Simulation summary

We ran PBE+rVV10L on iron incorporated on the gallium sublattice (FeGa) (site 3 of 4) in Ga₄SSe₃ (P3m1) (under -2.4% of biaxial strain in the (0001) plane, 1 in 16) (remark: doubtful: the moment doesn't fit the electron count, so bands are partly filled on this k-mesh) and found that its net spin moment of the cell is 4.494 μB and its largest spin moment on one atom is 3.304 μB.

When a two-dimensional (2D) nanosheet of 3R-MoS₂ (2 layers) is calculated with r2SCAN+rVV10 (remark: doubtful), the ionization energy is 5.6 eV. Measurements on MoS2 (2H monolayer, P63/mmc) find an ionisation energy of 6.02 eV (monolayer, UPS).

When BaFe₂Se₃ (Pnma) is calculated with GGA-PBEsol (remark: not the ground state), the formation energy is -0.8 eV/atom.

We ran DFT-LDA on Co₅IrMoW (Amm2) (remark: doubtful: it includes the strain energy of another functional's geometry) and found that its formation energy is -0.2 eV/atom.

We ran GGA-PBE on a neutral S vacancy in Zr2CS MAX phase (P63/mmc) (32-atom cell) and found that its density of states within about 0.4 eV of the Fermi level is 0.267 states/eV per atom.

When the (010) surface of AlB3N2P2 (Cm) (6.1 Å film) is calculated with PBE+D3, the electron affinity is 4.0 eV.

When the (11-20) surface of Au3AgIn (P3m1) (9.2 Å film) is calculated with GGA-PBEsol, the work function is 4.8 eV.

When a neutral lithium interstitial defect (Liᵢ) in InN₄Sc₃ (Pmmm) (32-atom cell) is calculated with SCAN, the calculated widest gap near the Fermi level is 1.258 eV and the calculated gap between filled and empty levels is 0.000 eV.